Simulation summary

Sc₅GeTe₅ (space group C2/m, no. 12) by LDA -> calculated bandgap energy 0.0 eV
AgNCO (space group Cmcm, no. 63), Zn atom occupying an Ag lattice site, 12.5% Zn substitution by HSE06+D3(BJ) -> calculated width of the largest electronic gap close to E_F 2.640 eV, calculated energy of the lowest unoccupied state relative to the highest occupied state 0.000 eV [observed: undoped AgNCO (Cmcm): optical gap = 4.0 eV (optical)]
AgCu3 (space group P4/nmm), (100) surface, 8.2 Å film by PBEsol -> calculated bandgap energy 0.0 eV
Pt3Sn2 (space group Cmcm) by r2SCAN -> unit cell dimension a 3.845 Å, cell parameter along the b axis 12.60 Å, c lattice constant 7.803 Å
MgCd2SSe2 (space group Immm) by HSE06 -> calculated smallest direct gap 1.328 eV
Co₇Ga₃ (space group C2/m, no. 12) by optB86b-vdW (remark: doubtful: it includes the strain energy of another functional's geometry) -> ΔH_f -0.1 eV/atom
Sr₄TaTi₃O₁₂ (space group Im-3m, no. 229) by r2SCAN -> density of states N(E) averaged over approximately E_F ± 0.4 eV 0.172 states/eV per atom
MgHfNi2Bi2 (space group Fdd2) by HSE06 -> calculated width of the largest electronic gap close to E_F 0.233 eV, calculated energy of the lowest unoccupied state relative to the highest occupied state 0.233 eV
Ti6RuCu5 (space group P4mm), neutral Ti-on-Ru antisite, 48-atom cell by r2SCAN -> avg. 1NN radial relaxation around the defect (+ outward, − inward) 0.035 Å, largest host-atom relaxation distance 0.088 Å
SrCuTaS₄ (space group P2₁/m, no. 11) by BLYP+U (remark: doubtful) -> m_e* 1.64 m0
Si₅CGe₄ (space group Cm, no. 8), (010) facet, 3.7 Å thin film by PBEsol -> surface energy 1.0 J m-2
VMoSb₄ (space group Cm, no. 8), Re atom occupying a Mo lattice site, substitution level 1/6 by r²SCAN+SOC -> density of states N(E) averaged over approximately E_F ± 0.4 eV 0.502 states/eV per atom